DFT-PBE gives In3GaAs4 (Cm) a cell parameter a of 15.93 Å, a b of 4.288 Å, a lattice constant c of 7.428 Å, a density of 5.275 g/cm³, a mean nearest-neighbor separation of 2.587 Å and a lattice parameter β (conventional cell) of 117.7 degrees. PBE+U predicts that Rb2VI6O18 (P-1) has a cell parameter a of 7.735 Å, a b of 7.830 Å and a lattice constant c of 7.831 Å. DFT-PBEsol predicts that Mg3F2Br4 (I4/mmm) (-1.2% equibiaxial strain in (001)) has a cell parameter a of 7.631 Å, a lattice constant c of 7.581 Å, a density of 3.239 g/cm³, a mean nearest-neighbor separation of 2.258 Å, a shortest bond length from F to its first coordination sphere of 1.895 Å and a distance from F to its farthest first-shell neighbor of 1.895 Å. DFT-PBEsol predicts that CPb3 (P-4m2) (+2% biaxial strain in the (001) plane) has a cell parameter a of 3.634 Å, a lattice constant c of 8.338 Å, a density of 9.556 g/cm³, a mean nearest-neighbor separation of 2.544 Å, a shortest bond length from C to its first coordination sphere of 2.282 Å and a distance from C to its farthest first-shell neighbor of 2.282 Å. DFT-PBE gives Fe2IrPd (P4/mmm) (-1.6% equibiaxial strain in (001)) a cell parameter a of 2.708 Å, a lattice constant c of 7.295 Å, a density of 12.74 g/cm³, a mean nearest-neighbor separation of 2.621 Å, a shortest bond length from Pd to its first coordination sphere of 2.692 Å and a distance from Pd to its farthest first-shell neighbor of 2.708 Å. DFT (LDA) predicts that PtPdSi2 (Pmn21) (-2% equibiaxial strain in (001)) has a cell parameter a of 3.456 Å, a b of 5.431 Å, a lattice constant c of 6.082 Å, a density of 10.41 g/cm³, a mean nearest-neighbor separation of 2.403 Å and a shortest bond length from Pd to its first coordination sphere of 2.398 Å. DFT-PBE gives V6O13 (C2/m) a cell parameter a of 11.94 Å, a b of 3.680 Å, a lattice constant c of 10.25 Å, a density of 3.856 g/cm³, a mean nearest-neighbor separation of 1.763 Å and a lattice parameter β (conventional cell) of 100.7 degrees. Experimentally, it has a = 11.922, b = 3.68, c = 10.138 Å (on the paper's own axes) and a density of 3.9 g/cm³ (monoclinic). DFT-PBEsol gives an ultrathin sheet of VSnS4 a cell parameter a of 3.400 Å, a b of 6.221 Å, a mean nearest-neighbor separation of 2.395 Å, a height difference Δz between the highest and lowest atoms of 2.868 Å, a shortest bond length from S to its first coordination sphere of 2.355 Å and a distance from S to its farthest first-shell neighbor of 2.582 Å.